vanadium(IV) oxide (Pca2_1) / r2SCAN+U / shear elastic modulus: 104 GPa / Young's modulus: 271 GPa / Poisson's ratio ν: 0.31 / mass density: 4.69 g cm⁻³ / bulk modulus (K): 233 GPa / universal elastic anisotropy index: 0.31 [lab value: VO2 (P21/c): density = 4.65 g/cm³ (specific gravity); VO2 (monoclinic M1, P21/c): bulk modulus = 194 GPa (single crystal, 300 K, single-crystal XRD equation of state)]
Mg7Sr6 (R-3m) / r²SCAN / ρλ along the worst axis: 22.2 ×10⁻¹⁶ Ω m²
YZn4 (I4/mmm) / r²SCAN / ρλ along the worst axis: 10.4 ×10⁻¹⁶ Ω m²
Ca3PI3 (P21/m) / r2SCAN+rVV10 / Ca–P nearest-neighbor distance: 2.82 Å / Ca–I nearest-neighbor distance: 3.10 Å
Y2Sc4Sn3O2 (I4/mmm) / r²SCAN (remark: metallic, and in good metals electrons carry most of the heat) / bulk/shear modulus ratio: 1.59 / compressional wave velocity: 5.50 km/s / vt: 3.22 km/s / Debye velocity: 3.57 km/s / Debye temperature: 384 K / κ_min: 0.87 W/(m·K)
Ca3Ga2Zn3 (Cmcm) / r²SCAN / imaginary part of the interband dielectric function at 3 eV: 8.4 / imaginary part of the interband dielectric function at 5 eV: 4.6
GeLa4Se2Si (Imma) / r2SCAN+rVV10 / reflectance at 450 nm: 33 % / reflectance at 550 nm: 30 % / reflectance at 633 nm: 31 % / reflectance at 650 nm: 32 %
Gd2MgO2Se2 (P4_2/nmc) / r²SCAN / Bader partial charge averaged over Gd sites: 2.07 e / Bader partial charge averaged over Mg sites: 1.64 e / Bader partial charge averaged over O sites: -1.36 e / Bader partial charge averaged over Se sites: -1.54 e
Ag3GaSr2Zn4 (P-4m2) / r²SCAN (remark: metallic, and in good metals electrons carry most of the heat) / bulk/shear modulus ratio: 3.99 / compressional wave velocity: 3.47 km/s / vt: 1.50 km/s / Debye velocity: 1.70 km/s / Debye temperature: 182 K / κ_min: 0.47 W/(m·K)
Ti8WBi2 (C2/m) / r²SCAN / density of states at the Fermi level with spin-orbit coupling: 0.51 per eV per atom
AgPdO2 (P2/m) / r²SCAN / VB1–VB2 splitting: 0.33 eV
VZn (P4/mmm) / r²SCAN / average volume of vanadium atoms by Bader partitioning: 12.3 Å^3 / average volume of zinc atoms by Bader partitioning: 15.3 Å^3